First-principles data

- Ba₇PbCl₁₆ [Pmmm]: r²SCAN+rVV10 volume 31.7 Å³/atom
- Li3MgF2 [R-3m]: r²SCAN+rVV10 volume 12.7 Å³/atom
- Li2CN2 [I4/mmm]: r2SCAN meta-GGA volume 11.6 Å³/atom; vs measured: volume = 11.78 Å³/atom (diffraction)
- CdSnAsP [I2₁2₁2₁]: r²SCAN+rVV10 volume 26.5 Å³/atom